formula, symmetry, system, theory, remark, result, expt.
perovskite SrZrO3 with 1 Bi and 1 Li both substituting for Sr per 8 formula units, -, "unstressed, most stable arrangement identified, Pm space group, pseudo-cubic notation with a ≤ b ≤ c", DFT (LDA), not checked against measurements, "unit cell parameter a 4.029 Å; cell length b 4.042 Å; lattice constant c 4.047 Å; cell volume per formula unit 65.90 Å³; average cation–anion–cation bond angle between linked octahedra 151.6 °; maximum absolute deviation of the lattice angles α, β, γ from 90° 1.0 °", -
Pt1 Si1, "Pnma, no. 62", "structure type MnP, cell edges c > a > b", DFT-PBEsol, "in r2SCAN the structure is unstable, or nearly so, even before it's strained", unit-cell parameter a 5.579 Å; b-axis length 3.609 Å; lattice constant c 5.921 Å, "a = 5.595, b = 3.603, c = 5.932 Å (diffraction, on the paper's own axes)"
layered hexagonal (held flat) AlN with Zn on 8.33% of the cation sites and Ti on 8.33% of the cation sites, -, "clamped to the wurtzite phase's (0001) plane at 0% biaxial strain, one quasi-random Al40Zn4Ti4N48 cell", DFT-PBEsol, not checked against measurements, a lattice parameter 3.145 Å; c 4.460 Å, -
"sphalerite-type Al0.67Sc0.33N with Ca and Hf occupying 4.17% and 4.17% of the cation sublattice, respectively", -, "stress-free, Al28Sc16Hf2Ca2N48 SQS supercell, one configuration", r2SCAN+rVV10, not checked against measurements, a lattice parameter 4.588 Å, -
polar orthorhombic (Pca21) HfO2 with S on 1.56% of the anion sites, -, "stress-free, Hf32O63S cell", DFT (LDA), not checked against measurements, a lattice parameter 5.199 Å; b-axis length 4.996 Å; c 5.003 Å, -
perovskite SrHfO3 with 1 In for Hf and 1 Ta for Hf in 8 formula units, -, "lowest arrangement found, stress-free, space group P-1, pseudocubic axes a ≤ b ≤ c", DFT-PBEsol, not checked against measurements, "unit cell parameter a 4.058 Å; cell length b 4.066 Å; lattice constant c 4.078 Å; cell volume per formula unit 67.31 Å³; average cation–anion–cation bond angle between linked octahedra 156.5 °; maximum absolute deviation of the lattice angles α, β, γ from 90° 0.4 °", -
"(Na, Y)-codoped w-ZnO with Na on 16.7% and Y on 16.7% of cation sites", -, "stress-free, Zn32Na8Y8O48 SQS supercell, one configuration", r2SCAN+rVV10, not checked against measurements, a lattice parameter 3.389 Å; c 5.145 Å, -
perovskite SrTiO3 with 2 Bi for Sr and 2 Sc for Ti in 8 formula units, -, "one quasi-random cell, stress-free, space group Cc, pseudocubic axes a ≤ b ≤ c", DFT (LDA), not checked against measurements, "unit cell parameter a 3.866 Å; cell length b 3.917 Å; lattice constant c 3.917 Å; cell volume per formula unit 59.31 Å³; average cation–anion–cation bond angle between linked octahedra 161.8 °; maximum absolute deviation of the lattice angles α, β, γ from 90° 0.2 °", -
polar orthorhombic (Pca21) Hf0.75Zr0.25O2 with Ti on 6.25% of the cation sites, -, "stress-free, one quasi-random Hf23Zr7Ti2O64 cell", DFT (LDA), not checked against measurements, a lattice parameter 5.177 Å; b-axis length 4.966 Å; c 4.990 Å, -
rutile-structured TiO2 with 2 aluminum substituted for titanium and 1 missing oxygen atom per 8 formula units, -, "pseudomorphic (110) film on MoO2, lowest-energy arrangement identified, space group P1, parent rutile axes, a ≤ b", DFT (LDA), not checked against measurements; the film keeps a shear from its dopants' order, unit cell parameter a 4.681 Å; cell length b 4.690 Å; lattice constant c 2.758 Å, -
"sphalerite-type AlN with Ca and Sn occupying 8.33% and 8.33% of the cation sublattice, respectively", -, "stress-free, Al40Ca4Sn4N48 SQS supercell, one configuration", DFT (LDA), not checked against measurements, a lattice parameter 4.452 Å, -
Pca2₁ ZrO2 with Zn on 6.25% and Mo on 6.25% of the cation sites, -, "stress-free, Zr28Zn2Mo2O64 SQS supercell, one configuration", r2SCAN+rVV10, not checked against measurements, a lattice parameter 5.266 Å; b-axis length 5.037 Å; c 5.070 Å, -
Co1 O2 Pt1, "R-3m, no. 166", -, RPBE, -, unit-cell parameter a 2.8807 Å; lattice constant c 18.0093 Å, "a = 2.823, c = 17.808 Å (delafossite, hexagonal setting, powder XRD)"
rock salt Al0.67Sc0.33N with Si on 8.33% of the cation sites and C on 8.33% of the anion sites, -, "stress-free, one quasi-random Al28Sc16Si4C4N44 cell", DFT (LDA), not checked against measurements, a lattice parameter 4.189 Å, -
anatase-type TiO2 containing 1 interstitial H and 1 Ti-site Gd for every 16 formula units, -, "lowest-energy configuration found, zero stress, space group P1, axes of the ideal anatase cell with a ≤ b", DFT (LDA), not checked against measurements, "unit cell parameter a 3.758 Å; cell length b 3.758 Å; lattice constant c 9.690 Å; cell volume per formula unit 34.21 Å³; maximum absolute deviation of the lattice angles α, β, γ from 90° 0.4 °", -
perovskite BaTiO3 with 1 Zn for Ba in 8 formula units, -, "stress-free, space group P4mm, pseudocubic axes a ≤ b ≤ c", DFT (LDA), not checked against measurements, unit cell parameter a 3.911 Å; cell length b 3.911 Å; lattice constant c 4.026 Å; cell volume per formula unit 61.58 Å³; average cation–anion–cation bond angle between linked octahedra 172.0 °, -
rs-ZnO doped with 8.33 cat.% Na and compensated by V_O on 4.17% of the O sites, -, "stress-free, Zn44Na4O46 SQS supercell, one configuration", DFT (r2SCAN), not checked against measurements, a lattice parameter 4.288 Å, -
rutile-structured TiO2 with 2 yttrium substituted for titanium and 1 missing oxygen atom per 8 formula units, -, "pseudomorphic (110) film on IrO2, lowest-energy arrangement identified, space group P1, parent rutile axes, a ≤ b", DFT (LDA), "not checked against measurements; the rutile cell may be better seen as another phase, as it has trigonal-prismatic sites; the rutile cell is partly reconstructed; for one orientation of the dopants; the film keeps a shear from its dopants' order", unit cell parameter a 4.334 Å; cell length b 4.823 Å; lattice constant c 3.145 Å, -
"sphalerite-type AlN with Sr and Hf occupying 4.17% and 4.17% of the cation sublattice, respectively", -, "stress-free, Al44Sr2Hf2N48 SQS supercell, one configuration", DFT (LDA), not checked against measurements, a lattice parameter 4.409 Å, -
"wurtzite AlN with Mg on 25% of the cation sites and Hf on 25% of the cation sites, with the dopants confined to every second basal plane", -, "stress-free, Al24Mg12Hf12N48 cell", DFT (LDA), not checked against measurements, a lattice parameter 3.274 Å, -
layered hexagonal (held flat) Al0.67Sc0.33N with Y on 16.7% of the cation sites, -, "clamped to the wurtzite phase's (0001) plane at 0% biaxial strain, one quasi-random Al24Sc16Y8N48 cell", DFT (r2SCAN), not checked against measurements, a lattice parameter 3.404 Å; c 4.668 Å, -
"(In, La)-codoped w-AlN with In on 16.7% and La on 16.7% of cation sites", -, "stress-free, Al32In8La8N48 SQS supercell, one configuration", DFT (LDA), not checked against measurements, a lattice parameter 3.287 Å; c 5.260 Å, -
Sr-deficient SrZrO3 perovskite (1 Sr vacancy and 2 H on interstitial sites per 8 f.u.), -, "unstressed, most stable arrangement identified, Pm space group, pseudo-cubic notation with a ≤ b ≤ c", DFT (LDA), not checked against measurements, "unit cell parameter a 4.020 Å; cell length b 4.064 Å; lattice constant c 4.082 Å; cell volume per formula unit 66.67 Å³; average cation–anion–cation bond angle between linked octahedra 153.7 °; maximum absolute deviation of the lattice angles α, β, γ from 90° 0.5 °", -
"AlN:Be,Ti (4.17 and 4.17 cat%, respectively), layered hexagonal structure with the layers fixed flat", -, "stress-free, Al44Be2Ti2N48 SQS supercell, one configuration", DFT (r2SCAN), not checked against measurements, a lattice parameter 3.284 Å; c 4.162 Å, -